LaVSb3 (Pbcm): calculated and measured properties

Band gap. In the lab it is 0 eV (metallic, no gap). Calculations give 0.00 eV with r²SCAN+rVV10 and 0.00 eV with r²SCAN.